Crystal	Space group	System	Theory	Remark	Result	observed
trigonal ordered Ge0.75Sn0.25	P3m1	-	DFT (PBEsol)	-	E_f 0.09 eV atom⁻¹	-
orthorhombic Na2ZrO3	Cmmm	-	MVS	-	calculated Eg^dir 4.473 eV	-
rhombohedral LiFeZr2O6	R3	-	r²SCAN+rVV10	-	E_f -2.92 eV atom⁻¹	-
tetragonal Hf2SnGeO8	I-4m2	-	QSGW	-	calculated bandgap 6.24 eV	-
orthorhombic SiC	I2_12_12_1	(001) plane strained biaxially by +1%, remaining dimensions unchanged	HSE06 hybrid DFT	-	calculated bandgap 0.20 eV	unstrained SiC (4H, P63mc): band gap 3.27 eV
quaternary Heusler MnCoNiSn	F-43m	-	r2SCAN meta-GGA	-	lowest zone-center optical phonon frequency (negative if imaginary) 194.7 1/cm	-
hexagonal Ra2SrBr6	P-62m	using the Ba2SrBr6 cell parameters	DFT (PBEsol)	-	lowest zone-center optical phonon frequency (negative if imaginary) 47.41 1/cm; one-third of the trace of the high-frequency dielectric tensor 3.979; polarization-averaged long-wavelength refractive index 1.995; ne − no -0.039	-
hexagonal CaMg6Y	P-6m2	-	PET-OMat-S (machine-learned potential)	-	C44 15.32 GPa; Poisson's ratio (Voigt–Reuss–Hill average) 0.310; longitudinal wave velocity of the polycrystalline aggregate 4.946 km/s; polycrystalline shear wave velocity 2.594 km/s; Debye characteristic temperature from elastic data 292.3 K	-
rhombohedral CuNiSn4	R-3m	-	DFT (PBEsol)	without LO-TO splitting	highest-frequency Γ mode without LO–TO splitting 161 1/cm	-
monoclinic K2GaBC2	C2/m	-	HSE06 hybrid DFT	-	E_f 0.47 eV atom⁻¹	-
trigonal InAlMo2O8	P-3m1	-	vdW-DF2	-	volume per atom 17.3 Å3/atom	-
Hf4RhAg	P4/mmm	-	r²SCAN+SOC	-	density of states within about 0.2 eV of the Fermi energy 0.517 states/eV per atom	-
hexagonal Sc4C2SbAs	P-6m2	-	MS-PBEl	-	volume per atom 17.4 Å3/atom	-
BaAg2P2	I4/mmm	-	MACE-MPA-0 (machine-learned potential)	-	K0 67 GPa	-
tetragonal Au2AgZn	P4/mmm	-	r2SCAN meta-GGA	-	density of states within about 0.2 eV of the Fermi energy 0.264 states/eV per atom	-
In4Al2NSb5	Pm	-	MACE-MPA-0 (machine-learned potential)	-	K0 47 GPa	-
rhombohedral CaGeO3	R-3	-	PBE0	-	volume per atom 11.6 Å3/atom	CaGeO3 (Pnma): volume 10.32 Å³/atom (diffraction)
monoclinic ordered Sc0.5In0.5N	C2/m	-	DFT-LDA	doubtful	directional harmonic mean hole mass ⟨1/mh*⟩⁻¹ 0.598 mₑ	-
trigonal ZnNbF6	P312	+2.4% biaxial strain parallel to (0001)	r2SCAN meta-GGA	-	volume per atom 13.1 Å3/atom	-
δ-AuSn	P63/mmc	+3% uniaxial strain along [1-100]	HISS	doubtful: the k-mesh, or the interpolation on it, may be too coarse; without LO-TO splitting	highest-frequency Γ mode without LO–TO splitting 159 1/cm	-
orthorhombic Cs2Ag2ZrS4	C222	-	r2SCAN meta-GGA	-	E_f -1.26 eV atom⁻¹	-
monoclinic Y2SbTe	C2/m	-	HSE06 hybrid DFT	-	density of states within about 0.4 eV of the Fermi energy 0.343 states/eV per atom	-
tetragonal PtGaAgZn	P4mm	-	AM05	-	calculated bandgap 0.00 eV	-
orthorhombic ZrGaAl	Pmma	-	r²SCAN+SOC	-	E_f -0.52 eV atom⁻¹	-